compound  symmetry  system  method  remark  result  experiment
NaLi3SiO4  I4/m  -  DD-r2SCANH  -  computed E_gap 8.82 eV  -
Sc3Ir4Al  Pmmm  -  r²SCAN  -  total magnetic moment per atom 0.00 Bohr magnetons per atom  -
Ag2ZnIn2S5  C2  -  HSE06  -  mean atomic volume 23.8 Å³/atom  -
Mn4Ta2O9  P-3c1  -  r2SCAN+U  -  site magnetic moment (max.) 4.22 Bohr magnetons; magnetization 0.00 T; energy by which FM order is favored over the best competing order -40 meV per magnetic atom  ordered moment = 4.8 μB (trigonal corundum-derived, for Mn, 1 K, powder neutron diffraction)
Nd2MgTiO6  P21/c  -  HSE06  4f levels left out  computed minimum direct band gap 5.12 eV  -
TaNb6In  R-3m  -  r²SCAN  -  total magnetic moment per atom 0.00 Bohr magnetons per atom  -
CaZn2N2  P-3m1  -  r²SCAN  -  clamped-ion permittivity ε∞ computed with the r2SCAN functional 7.01  -
AgGaSe2  P-4m2  -  HSE06+D3  -  computed E_gap 1.03 eV  AgGaSe2 (I-42d): band gap = 1.7 eV (optical absorption edge)
La2Sc3Ga4  P21/c  (20-1) face  r2SCAN+rVV10  -  electron work function 3.43 eV  -
hexagonal Ti5Si3  -  -  r2SCAN+rVV10  -  shear modulus 104 GPa; Young's modulus 254 GPa  shear modulus = 96 GPa (single crystal, Hill average of elastic constants measured by resonance), Young's modulus = 234 GPa (single crystal, Hill average of elastic constants measured by resonance)
Li2SrSiS4  I-42m  -  HSE06  -  computed minimum direct band gap 3.78 eV; computed Eg^SOC 3.78 eV  band gap = 3.94 eV (powder, 295 K, diffuse reflectance), band gap = 3.94 eV (tetragonal)
altaite (PbTe)  -  -  the study of doping limits (r2SCAN, against HSE06's band edges)  -  n-type pinning energy below the CBM 0.072 eV; p-type Fermi level limit above Ev -0.19 eV  -
Ti3Mn  Fm-3m  -  r²SCAN  -  mass density 4.99 g cm⁻³; energy relative to competing phases -2 meV per atom; E_coh 4.38 eV atom⁻¹; D(EF) 0.93 per eV per atom  -
NdGaO3  Pnma  -  HSE06  4f levels left out  computed E_gap 5.59 eV  band gap = 3.8 eV (single crystal)
Y3Si5  Fdd2  (001) face  r²SCAN  -  r2SCAN molecular adsorption energy of NH3 -0.84 eV  -
MgBe2Te3  Cmc21  -  r2SCAN+rVV10  -  mean atomic volume 25.8 Å³/atom  -
BaRu2Sb2  I4/mmm  -  r²SCAN  -  mean atomic volume 24.6 Å³/atom  -
YNiGe2  Cmcm  (131) surface  r²SCAN  on (131), with the saddle 0.14 eV below the gas  ΔE‡_diss from H2(g) (r²SCAN) 0 eV  -
Os2NbGa  Fm-3m  (110) face  r²SCAN  -  γ_surf 2.60 J m-2  -
TiNF  Pmmn  (001) face  r2SCAN+rVV10  -  γ_surf 0.21 J m-2  -
Ti3Sn7O20  Cmmm  -  r²SCAN  -  enthalpy of formation -2.28 eV atom⁻¹  -
D024 HfPt3  P63/mmc  (10-10) surface  r²SCAN  -  γ_surf 2.20 J m-2  -
Pb5ZrTi4O15  Cmm2  -  r2SCAN+U  -  enthalpy of formation -2.60 eV atom⁻¹  -
inverse perovskite Ca3SnO  -  -  r2SCAN+rVV10  -  shear modulus 53 GPa; Young's modulus 125 GPa  -
ordered MgTe0.8S0.2  I-4m2  -  r2SCAN+rVV10  -  total magnetic moment per atom 0.00 Bohr magnetons per atom  -
Re3Pd  Pm-3m  -  r²SCAN  -  enthalpy of formation 0.10 eV atom⁻¹  -
Ni7B3  P63mc  (10-11) face, spin-restricted  r²SCAN  -  γ_surf 2.50 J m-2  -
ScInTe3  Cmc21  -  rev-vdW-DF2  -  enthalpy of formation -0.70 eV atom⁻¹  -
Ti2ReOs  Fm-3m  (211) face  r2SCAN+rVV10  -  γ_surf 3.59 J m-2  -
Ti9O2N4  P-3c1  V_N×  r²SCAN  -  vacancy-induced change in total magnetic moment 0.00 Bohr magnetons  -
ZrNb2C2  R-3m  (01-15) surface  r²SCAN  -  γ_surf 2.13 J m-2  -
Si(SeO3)2  P21/c  -  r2SCAN+D4  -  enthalpy of formation -1.50 eV atom⁻¹  -